| Formula | Symmetry | Case | Theory | Remark | Result | measured |
|---|---|---|---|---|---|---|
| In2W2N3 | P-6m2, No. 187 | - | r2SCAN+rVV10 | - | bulk modulus K 179 GPa | - |
| MgCdSn2P4 | I-4, No. 82 | - | DD-r2SCANH with spin-orbit coupling | - | DD-r2SCANH minimum direct gap minus fundamental gap 0.00 eV | - |
| ScZr3C3 | C2/m, No. 12 | - | r2SCAN+rVV10 | - | volume 15 A^3/atom | - |
| AlB2-type MnB2 | P6/mmm | (10-11) surface | r2SCAN meta-GGA | - | specific surface energy 1.7 J m-2 | - |
| Magnéli phase Ti6O11 | - | - | r2SCAN+U | - | calculated density 4.24 g/cc; E_hull (compound itself excluded from the hull) 4 meV/atom | - |
| Cs2NdScTe4 | Pmma, No. 51 | - | r2SCAN meta-GGA | - | shear modulus μ 17 GPa; tensile modulus 42 GPa | - |
| Zr2GeSiAsTe | P4/nmm, No. 129 | - | r2SCAN meta-GGA | - | formation energy -0.8 eV per atom | - |
| GeWO4 | P2_1/c, No. 14 | - | DFT (PBEsol) | - | shear modulus μ 36 GPa; tensile modulus 90 GPa | - |
| MgBe2Te2Se | P3m1, No. 156 | - | r2SCAN+rVV10 | - | calculated density 4.41 g/cc; E_hull (compound itself excluded from the hull) 38 meV/atom; cohesive energy of the solid 3.66 eV per atom | - |
| Cu3AgBe4(1 1 0) surface | P4/mmm, No. 123 | - | r2SCAN meta-GGA | - | work function φ 5.0 eV | - |
| CsRh4Pd6Zn4As4 | I4/mmm, No. 139 | - | r2SCAN+rVV10 | - | surface energy of the most stable facet and termination 0.48 J m-2; work function Φ for the most stable facet and termination 1.00 eV | - |
| sodium tetrasilicate | P-1, No. 2 | - | r2SCAN+rVV10 | - | bulk modulus K 32 GPa | - |
| Ti5Ta | P6/mmm, No. 191 | - | DFT (PBEsol) | - | formation energy 0.0 eV per atom | - |
| KTl3In4Te8 | P422 | (100) surface | r2SCAN+rVV10 | - | specific surface energy 0.3 J m-2 | - |
| Hf4Pt2In5 | P2/m, No. 10 | - | r2SCAN meta-GGA | - | bulk modulus K 104 GPa | - |
| Ca9Lu2O12 | C2/m | - | HSE06 hybrid DFT | - | magnetization M 0.0 μ_B/atom | - |
| Ti3Re23Si3 | R3m, No. 160 | - | r2SCAN meta-GGA | - | formation energy -0.1 eV per atom | - |
| RuB2 | Pmmn | - | r2SCAN meta-GGA | - | bulk modulus K 297 GPa | bulk modulus 281 GPa (X-ray diffraction under pressure) |
| Ag8InAl6TcF32 | P-1, No. 2 | - | r2SCAN meta-GGA | - | bulk modulus K 57 GPa | - |
| KDyO2(10-14) surface | R-3m, No. 166 | - | r2SCAN meta-GGA | 4f levels left out | E_vac − E_VBM (semilocal DFT) 4.35 eV; χ (semilocal DFT) -0.14 eV | - |
| Hf2ZrTa2Fe2Os5Ir3Al5 | C2 | - | r2SCAN meta-GGA | - | calculated density 14.45 g/cc; E_hull (compound itself excluded from the hull) 58 meV/atom; cohesive energy of the solid 6.87 eV per atom | - |
| Ir2Cu3 | R-3m, No. 166 | - | r2SCAN meta-GGA | - | bulk modulus K 228 GPa | - |
| MgTaN2 | P6_3/mmc, No. 194 | - | r2SCAN meta-GGA | - | calculated minimum direct band gap 0.39 eV | - |
| LuAgS2 | R-3m, No. 166 | sulfur-site phosphorus | the study of a defect (r2SCAN, along one configuration coordinate) | - | acceptor-related photoluminescence bandwidth (room temperature) 0.35 eV; total Huang-Rhys (HR) factor of the defect centre 15.9 | - |